At the HSE06 hybrid DFT level, sodium aluminum fluoride (#14) shows a calculated band gap of 9.48 eV.

According to r2SCAN meta-GGA, potassium rhodanide (#6) has a calculated band gap of 3.66 eV.

At the HSE06 hybrid DFT level, Ag1 La3 S7 Sn1 (#173) shows a calculated band gap of 2.97 eV.

At the HSE06 hybrid DFT level, Cl1 Cs1 F1 I1 (#11) shows a calculated band gap of 3.88 eV.

According to HSE06 hybrid DFT, N3 Y1 Zn3 (#194) has a calculated band gap of 1.83 eV.

According to r2SCAN meta-GGA, I3 Rb2 Tl1 (#164) has a calculated band gap of 3.35 eV.

In experiments on FeGaO3 (rhombohedral, R3c), the band gap is 2.26 eV (film, nanostructure, UV-vis absorption). According to r2SCAN meta-GGA, LiNbO3-type gallium ferrite (#161) has a calculated band gap of 1.81 eV.

According to HSE06 hybrid DFT, Br1 Mo1 Se3 Ta1 (#156) has a calculated band gap of 0.75 eV.

According to r2SCAN+rVV10, I3 O1 W1 (#71) has a calculated band gap of 0.45 eV.

According to r2SCAN meta-GGA, Cu4 P1 S1 (#123) has a calculated band gap of 0.00 eV.

According to r2SCAN+rVV10, K2SnO2 (Pbcn) has a calculated band gap of 2.66 eV.

At the HSE06 hybrid DFT level, Ba1 Cu1 Sb1 Se3 (#63) shows a calculated band gap of 1.16 eV.

According to HSE06 hybrid DFT, La2 S5 Sn1 (#55) has a calculated band gap of 0.58 eV.

At the r2SCAN meta-GGA level, LuVN2 (P63/mmc) shows a calculated band gap of 0.21 eV.

At the HSE06 hybrid DFT level, K3Sn2GeSb3 (P3m1) shows a calculated band gap of 0.54 eV.

Measurements on YTe (Fm-3m) find a band gap of 0 eV (a metal, no gap). According to DFT (PBE), YTe (P63/mmc) has a calculated band gap of 0.00 eV.